Calculated properties

ZrMoSe2Te2 (Cm), free-standing 2D crystal, thickness of 2 layers | DFT-LDA | density of states within about 0.2 eV of the Fermi level 0.498 states/eV per atom
KLiNb2O6 (C2) | r2SCAN meta-GGA (remark: doubtful) | hole mass (harmonic mean over directions) 1.763 m_e
BiSb3Te6, neutral V_Te center (site 6 of 6) in a sheet, pure-element reservoirs, 20-atom supercell | SCAN (remark: doubtful: it includes the strain energy of another functional's geometry) | formation energy 1.32 eV
InAlS3(11-20) surface (R3c), t_film = 9.4 Å | DFT (PBEsol) | mean distance to the nearest neighbour 2.344 Å | distance between the film's outermost nuclei 9.285 Å | shortest distance between two atoms 2.259 Å
MgSiAs2O8 (Amm2), neutral V_As center (site 1 of 2), cell size N_atoms = 24 | DFT (PBEsol) | net spin moment of the cell 3 μB | largest spin moment on one atom 0.602 μB
MgZnAl4O8 (F-43m) | DFT (PBE) | density 3.963 g/cm³ | mean distance to the nearest neighbour 1.939 Å | lattice constant a 8.172 Å | mean distance from Zn to its 4 nearest neighbours 1.973 Å | mean distance from Mg to its 4 nearest neighbours 1.962 Å
YInGaAlN4 (Cm) | DFT (PBE) | hole mass (harmonic mean over directions) 1.742 m_e
W2MoGe2Si4(010) surface (Imm2), t_film = 14.7 Å | SevenNet-l3i5 (machine-learned potential) | surface energy 2.14 J/m2
MgZrN2 (R-3m) | rVV10 (remark: doubtful: it includes the strain energy of another functional's geometry) | formation energy -1.48 eV/atom
Ge2SSe (Pmn21), neutral Se_S center (site 1 of 2), cell size N_atoms = 32 | HSE06@PBE (remark: doubtful: the k-points may have missed a band edge, or a crossing of bands) | calculated widest gap near the Fermi level 1.449 eV | calculated gap between filled and empty levels 1.449 eV [experimental value: undoped Ge2SSe (alloy, Pnma): band gap 1.28 eV (optical absorption)]
TaSi2, (0001) film, about 11 Å thick, with Ti for the outermost Ta | DFT (PBE) | density of states within about 0.2 eV of the Fermi level 0.750 states/eV per atom
Ag2PdSn (P3m1), (11-20) surface, 6.1 Å film | DFT (PBEsol) | mean distance to the nearest neighbour 2.678 Å | distance between the film's outermost nuclei 5.202 Å | shortest distance between two atoms 2.617 Å
LiCuClBr (P3m1) | DFT (PBEsol) | formation energy -1.03 eV/atom
beta-NaBH4(001) surface (P42/nmc), t_film = 5.8 Å | DFT (PBEsol) | distance between the film's outermost nuclei 4.463 Å | shortest distance between two atoms 1.230 Å
wurtzite GaN (P63mc), Al_Ga center, substitution level 1/24 | HSE06@PBE | calculated widest gap near the Fermi level 3.302 eV | calculated gap between filled and empty levels 3.302 eV [experimental value: undoped GaN (wurtzite, P63mc): band gap 3.4 eV (optical)]
CdSe, slab cut parallel to the (10-10) plane, ~11 Å thick, outermost Se replaced by Te | DFT (PBE) | electron affinity 4.19 eV